Formula & Space group & Case & Functional & Remark & Result & experiment \\
\hline
CsNa$_2$H$_3$ & Immm & substitutional Ca impurity at the Na site (Ca$_\text{Na}$), 1 out of 18 & r2SCAN & - & total spin magnetic moment of the cell 1 μB; largest atomic spin magnetic moment 0.079 μB & - \\
BaNpP$_2$O$_8$ & C2/c & neutral Np vacancy (V$_\text{Np}$), 48 atoms per supercell, pure elements as reference & PBEsol & - & E$_{form}$ 9.91 eV & - \\
Nb3Cr5N4 & P4mm & Fe substituting for Cr (site 2 of 5), 1 in 20 & BEEF-vdW & doubtful & density of states within about 0.4 eV of the Fermi energy 0.437 states/eV per atom; spin polarization P close to the Fermi level 2.23 %; total spin magnetic moment of the cell 7.889 μB; largest atomic spin magnetic moment 2.441 μB & - \\
CuInGa$_4$Se$_8$ & P$\bar{4}$2m & neutral Ga self-interstitial (Ga$_\text{i}$), 28 atoms per supercell, pure elements as reference & SevenNet-l3i5 (machine-learned potential) & - & E$_{form}$ 1.26 eV & - \\
SrPd$_2$GaSn(100) & P4/nmm & 6.9 Å slab & r2SCAN & - & mean nearest-neighbour (NN) spacing 2.700 Å; film thickness t from the outermost nuclear positions 5.047 Å; minimum nearest-neighbour distance 2.454 Å & - \\
LaAg$_4$ & Cmcm & - & HSE06 & - & density of states within about 0.4 eV of the Fermi energy 0.455 states/eV per atom & - \\
wurtzite InP & P63mc & Sb substituting for P, 25% Sb & r2SCAN & - & a 4.277 Å; unit-cell edge length c 7.060 Å; avg. dopant–NN distance (4 neighbors) 2.758 Å; atomic volume change ΔΩ/Ω$_0$ 8.531 % & - \\
wurtzite cadmium selenide & - & substitutional Fe impurity at the Cd site (Fe$_\text{Cd}$), 1 out of 18 & DD-r2SCANH & doubtful & calculated max. energy gap near E$_F$ 1.811 eV; calculated gap between the highest occupied and lowest unoccupied levels 1.811 eV & undoped CdSe (α, P63mc): band gap = 1.74 eV (298 K) \\
PbFCl-type bismuth oxide bromide & - & 2D sheet, number of layers: 1 & HSE06+D3 & - & calculated E$_g$ 3.43 eV & bulk BiOBr (P4/nmm): band gap = 2.92 eV (experimental value quoted from Springer Materials) \\
RbBeCl$_3$ & C2/m & neutral Cl vacancy (V$_\text{Cl}$) (4-fold site), simulation box of 30 atoms & HSE12s & - & calculated max. energy gap near E$_F$ 4.587 eV; calculated gap between the highest occupied and lowest unoccupied levels 1.688 eV; total spin magnetic moment of the cell 1 μB; largest atomic spin magnetic moment 0.181 μB & - \\
Au$_3$Cu$_3$Ga(0001) & P6$_3$/m & 11.2 Å slab & r2SCAN & - & density of states within about 0.2 eV of the Fermi energy 0.318 states/eV per atom & - \\
CuPSe & Pnma & - & r2SCAN & - & density of states within about 0.4 eV of the Fermi energy 0.188 states/eV per atom & - \\
Au4CdSb3 & Cmmm & - & PET-OMat-S (machine-learned potential) & - & volume 23.5 Å³ per atom & - \\
B20 cobalt monosilicide & P2$_1$3 & substitutional Ti impurity at the Co site (Ti$_\text{Co}$), 1 out of 16 & r2SCAN & - & substitution energy 1.58 eV & - \\
CrO2F2 & P21/c & Nb substituting for Cr, 1 in 8 & HSE06 & doubtful: it includes the strain energy of another functional's geometry & substitution energy -2.43 eV & - \\
Nb$_3$Rh$_7$ & C2/m & - & r2SCAN+D3(BJ)-ATM & - & density of states within about 0.2 eV of the Fermi energy 0.678 states/eV per atom & - \\